{"compound": "FeRh2Pt3", "space_group": "P3m1", "method": "MACE-MPA-0 (machine-learned potential)", "lowest zone-centre optic mode frequency (negative when imaginary) [cm^-1]": 42.92}
{"compound": "B-Ta2O5", "space_group": "C2/c", "system": "+2.25% uniaxial strain along [100]", "method": "r2SCAN meta-GGA", "computed energy gap [eV]": 3.42, "expt.": "Ta2O5 (phase not stated): band gap = 4.0 eV (n-type)"}
{"compound": "NbRu2Ag", "space_group": "P4/mmm", "method": "optB88-vdW", "computed energy gap [eV]": 0.00}
{"compound": "NiPt2PdSi4", "space_group": "Pm", "method": "r2SCAN meta-GGA", "remark": "doubtful: it includes the strain energy of another functional's geometry", "enthalpy of formation [eV per atom]": -0.58}
{"compound": "CoPdS2", "space_group": "P-6m2", "method": "MACE-MPA-0 (machine-learned potential)", "C44 [GPa]": 1.64, "νH": 0.438, "polycrystalline P-wave velocity [km s⁻¹]": 4.518, "polycrystalline transverse sound velocity [km s⁻¹]": 1.496, "Debye temperature (elastic) [K]": 204.7}
{"compound": "Hf2TaVGe2", "space_group": "Immm", "method": "DFT (PBEsol)", "computed energy gap [eV]": 0.00}
{"compound": "SbSe2", "space_group": "R-3m", "method": "r²SCAN+D3(BJ)", "a-axis lattice constant [Å]": 3.839, "c lattice constant [Å]": 37.62, "density ρ [g/cm^3]": 5.805, "mean nearest-neighbour (NN) spacing [Å]": 2.771}
{"compound": "Ca2Pd3Ga", "space_group": "R-3m, #166", "method": "BEEF-vdW", "electronic density of states near the Fermi level (within about 0.2 eV) [states/eV per atom]": 0.432}
{"compound": "LaRuC2", "space_group": "Cmcm, #63", "method": "LAK", "electronic density of states near the Fermi level (within about 0.2 eV) [states/eV per atom]": 0.494}
{"compound": "4H-ZnS", "space_group": "P63mc", "method": "DFT (PBEsol)", "hole effective mass (harmonic mean over directions) [m0]": 0.391, "expt.": "ZnS (phase not stated): hole mass = 0.57 m_e (weighted average)"}
{"compound": "Mo4GaTe4Se4", "space_group": "F-43m", "system": "+1.5% biaxial strain in the (001) plane", "method": "TM", "remark": "doubtful: the smearing may have much effect on the result", "magnetic moment per atom [Bohr magnetons per atom]": 0.07}
{"compound": "MoSn3S2Se6", "space_group": "P3m1, #156", "method": "vdW-DF-cx", "remark": "doubtful: the average over energy may be far from the value at the Fermi level itself, and can even change the other way", "electronic density of states near the Fermi level (within about 0.4 eV) [states/eV per atom]": 0.322}
{"compound": "Zr2V2PtSe10", "space_group": "P3m1, #156", "method": "rev-vdW-DF2", "electronic density of states near the Fermi level (within about 0.4 eV) [states/eV per atom]": 0.474, "spin polarization P close to the Fermi level [%]": 58.47, "maximum atom-resolved spin moment [Bohr magnetons]": 1.317}
{"compound": "Pb2Sn2MgCdS6", "space_group": "C2", "method": "r²SCAN0", "computed direct band gap [eV]": 1.862}
{"compound": "CdI2-type zirconium ditelluride", "system": "ε_[11-20] = -2%, uniaxial", "method": "DFT (PBEsol)", "electronic density of states near the Fermi level (within about 0.2 eV) [states/eV per atom]": 0.337, "avg. Fermi velocity vF [10⁵ m/s]": 4.657}
{"compound": "CdPb4S4Se", "space_group": "R3m, #160", "method": "HSE06 hybrid DFT", "density ρ [g/cm^3]": 7.410, "mean nearest-neighbour (NN) spacing [Å]": 2.920, "a-axis lattice constant [Å]": 4.175, "c lattice constant [Å]": 51.14, "average nearest-neighbor distance at the 6-coordinate Cd site [Å]": 2.835}
{"compound": "CAuClSe", "space_group": "Cmcm, #63", "system": "-0.5% biaxial strain parallel to (010)", "method": "SevenNet-0+D3(BJ) (machine-learned potential)", "remark": "doubtful: it relaxed to a cell whose proportions differ from the given one's by over 8%", "E_strained − E_unstrained [meV per atom]": 0.102, "mean in-plane normal stress in the tension-positive convention [GPa]": -0.098}
{"compound": "Rb3TaCO8", "space_group": "Cm, #8", "method": "PET-MAD-S 1.6 (machine-learned potential)", "volume [A^3/atom]": 17.4}
{"compound": "BaGa2B2O7", "space_group": "Cmcm", "system": "-4.5% biaxial strain in the (001) plane, other dimensions held", "method": "HSE06 hybrid DFT", "computed direct band gap [eV]": 6.361, "E_strained − E_unstrained [meV per atom]": 45.41, "mean in-plane normal stress in the tension-positive convention [GPa]": -13.87}
{"compound": "Nb3Se2", "space_group": "I4/mmm, #139", "method": "DFT-LDA", "remark": "doubtful: it includes the strain energy of another functional's geometry", "enthalpy of formation [eV per atom]": -0.63}
{"compound": "TaWAl6", "space_group": "C2/m, #12", "method": "WC", "electronic density of states near the Fermi level (within about 0.2 eV) [states/eV per atom]": 0.408}
{"compound": "LuGa3", "space_group": "Pm-3m, #221", "method": "HSE06 hybrid DFT", "computed energy gap [eV]": 0.00, "expt.": "band gap = 0 eV (a metal, no gap)"}
{"compound": "ordered MoS1.75Te0.25", "space_group": "P3m1, #156", "method": "GFN1-xTB (tight binding)", "remark": "doubtful: it relaxed to a cell whose proportions differ from the given one's by over 8%", "C33 [GPa]": 98.27, "C44 [GPa]": 8.73, "νH": 0.288}
{"compound": "Nb6C5N", "space_group": "P-31m, #162", "method": "DFT-LDA", "remark": "doubtful: it includes the strain energy of another functional's geometry", "enthalpy of formation [eV per atom]": -0.76}